Simulation summary

PBE0+D4 predicts that alpha-Al₂O₃ [R3̄c, #167] has a computed largest eigenvalue gap in the neighborhood of the Fermi level of 8.436 eV and a computed energy of the lowest unoccupied state relative to the highest occupied state of 8.436 eV. In experiments on Al2O3 (R-3c), the band gap is 8.8 eV (α (sapphire)).
HSE06 predicts that Ta substituting for Zr in ZrSe2 [P21/c] (12.5% Ta) (remark: doubtful) has a computed largest eigenvalue gap in the neighborhood of the Fermi level of 0.469 eV. Experiment gives undoped ZrSe2 (1T, P-3m1) a band gap of 1.1 eV.
GGA-PBE predicts that a neutral Pb_Ca center in B₄C₄CaPb [I422, #97] (periodic cell with 40 atoms) has a computed largest eigenvalue gap in the neighborhood of the Fermi level of 0.289 eV and a computed energy of the lowest unoccupied state relative to the highest occupied state of 0.289 eV.
HSE06 predicts that ordered In₀.₅Ga₀.₅N [I4̄2d, #122] has a computed largest eigenvalue gap in the neighborhood of the Fermi level of 1.487 eV and a computed energy of the lowest unoccupied state relative to the highest occupied state of 1.487 eV. As measured, In0.5Ga0.5N (alloy, wurtzite, P63mc) has a band gap of 1.75 eV (film, 295 K, optical absorption).
LDA gives a neutral v_Te center (next to 3 Ge and 3 Sb) in GeSb₂Se₂Te₂ [R3m, #160] (periodic cell with 28 atoms) a computed largest eigenvalue gap in the neighborhood of the Fermi level of 0.212 eV and a computed energy of the lowest unoccupied state relative to the highest occupied state of 0.212 eV.
r²SCAN+D3(BJ) predicts that β-BiI has a computed largest eigenvalue gap in the neighborhood of the Fermi level of 0.993 eV and a computed energy of the lowest unoccupied state relative to the highest occupied state of 0.993 eV. Measurements on it find a band gap of 0.09 eV (ARPES).
r²SCAN gives AsLi₂NbO₆ [R3, #146] a computed largest eigenvalue gap in the neighborhood of the Fermi level of 3.383 eV and a computed energy of the lowest unoccupied state relative to the highest occupied state of 3.383 eV.
r²SCAN gives AlGaIn₂S₆ [R3, #146] a computed largest eigenvalue gap in the neighborhood of the Fermi level of 1.541 eV and a computed energy of the lowest unoccupied state relative to the highest occupied state of 1.541 eV.
BLYP predicts that a Sb_Sn center in O₇Sn₂Sr₃ [Cmcm, #63] (1/4 substitution) has a computed largest eigenvalue gap in the neighborhood of the Fermi level of 1.049 eV and a computed energy of the lowest unoccupied state relative to the highest occupied state of 0.000 eV.
HSE06@PBE gives a neutral Hf-on-Ge antisite (site 1 of 2) in HfZrGe2O8 [C2] (24-atom cell) a computed largest eigenvalue gap in the neighborhood of the Fermi level of 6.246 eV and a computed energy of the lowest unoccupied state relative to the highest occupied state of 6.246 eV.
PBE+D3(BJ) predicts that a neutral v_S center (next to 3 In) in Ga₃InS₂Se₂ [P3m1, #156] (periodic cell with 32 atoms) has a computed largest eigenvalue gap in the neighborhood of the Fermi level of 0.482 eV and a computed energy of the lowest unoccupied state relative to the highest occupied state of 0.482 eV.
r²SCAN gives a P_S center in ordered GeS₀.₅Te₀.₅ [Cm, #8] (biaxial ε∥ = -2% in (100) (parent hex. {0001}), 1/9 substitution) a computed largest eigenvalue gap in the neighborhood of the Fermi level of 0.296 eV and a computed energy of the lowest unoccupied state relative to the highest occupied state of 0.000 eV.